Calculations on HgIrLi2 [I4/mmm] with GGA-PBEsol yield a ΔHf of -0.08 eV atom⁻¹.
With TPSS, we obtain for InLuSr₂Te₄ [P2/m, #10] (remark: doubtful: it includes the strain energy of another functional's geometry) a ΔHf of -1.33 eV atom⁻¹.
With r²SCAN, we obtain for Ba2GaSn2 [Cmc21] a ΔHf of -0.59 eV atom⁻¹.
With rev-vdW-DF2, we obtain for Hf₂AgCuK₂O₆ [Amm2, #38] a ΔHf of -2.28 eV atom⁻¹.
Calculations on Ru₂Ni₃Co₅ [Amm2, #38] with SevenNet-0 (machine-learned potential) yield a ΔHf of 0.09 eV atom⁻¹.
Calculations on NiPdFe [Amm2, #38] with rMS-RPBEl (remark: doubtful: it includes the strain energy of another functional's geometry) yield a ΔHf of -0.09 eV atom⁻¹.
Calculations on Re₄W₂Ti [I4mm, #107] with r²SCAN yield a ΔHf of -0.05 eV atom⁻¹.
With MACE-MPA-0 (machine-learned potential), we obtain for Ni₄AgPtFe₂ [P4/mmm, #123] a ΔHf of 0.03 eV atom⁻¹.
With GGA-PBEsol, we obtain for CoMn₃ [P6₃/mmc, #194] a ΔHf of -0.10 eV atom⁻¹.
Calculations on Ba₃Si₄ [Immm, #71] with r²SCAN yield a ΔHf of -0.49 eV atom⁻¹. When Ba3Si4 (P42/mnm) is measured, the formation enthalpy is -354.9 kJ/mol (powder, Knudsen effusion vapour pressures).
Calculations on Pb₃MgSr₂ [Cm, #8] with HSE06 yield a ΔHf of -0.45 eV atom⁻¹.
Calculations on SnAg₂Ba₂Se₄S [Cm, #8] with r²SCAN (remark: doubtful: it includes the strain energy of another functional's geometry) yield a ΔHf of -1.12 eV atom⁻¹.
Calculations on Ni2Cu4Al [C2/m] with GGA-PBEsol yield a ΔHf of -0.15 eV atom⁻¹.
Calculations on MgBa₅ [P4/mmm, #123] with GGA-PBEsol yield a ΔHf of 0.00 eV atom⁻¹.
With GGA-PBEsol, we obtain for Mn5NiCo6 [Cmmm] a ΔHf of 0.06 eV atom⁻¹.
With revTPSS, we obtain for ordered Sn₁.₅Si₂.₅Pb₃ [R3m, #160] (remark: doubtful: it includes the strain energy of another functional's geometry) a ΔHf of 0.43 eV atom⁻¹.
With MACE-MPA-0 (machine-learned potential), we obtain for RhPtW₆ [P4/mmm, #123] a ΔHf of 0.05 eV atom⁻¹.
Calculations on PbFeCu [P4/nmm, #129] with GGA-PBEsol yield a ΔHf of 0.27 eV atom⁻¹.
With LDA, we obtain for Pb₄MgS₂Se₃ [R3m, #160] (remark: doubtful: it includes the strain energy of another functional's geometry) a ΔHf of -0.52 eV atom⁻¹.
With vdW-DF2, we obtain for CuSiAsS [R3m, #160] a ΔHf of -0.34 eV atom⁻¹.
With WC, we obtain for Al₃Ru₃WTi [Pmm2, #25] (remark: doubtful: it includes the strain energy of another functional's geometry) a ΔHf of -0.28 eV atom⁻¹.
Calculations on CrB (chromium monoboride) [P6₃/mmc, #194] with MACE-MPA-0 (machine-learned potential) yield a ΔHf of 0.05 eV atom⁻¹. Measurements on CrB (Cmcm) find a formation enthalpy of -75.31 kJ/mol, or -0.3903 eV/atom (298 K).
Calculations on Cs₆H₂ClF₃ [Cm, #8] with r2SCAN+D3(BJ) yield a ΔHf of -1.91 eV atom⁻¹.
With rev-vdW-DF2, we obtain for SrCaP4O8 [Cm] a ΔHf of -2.16 eV atom⁻¹.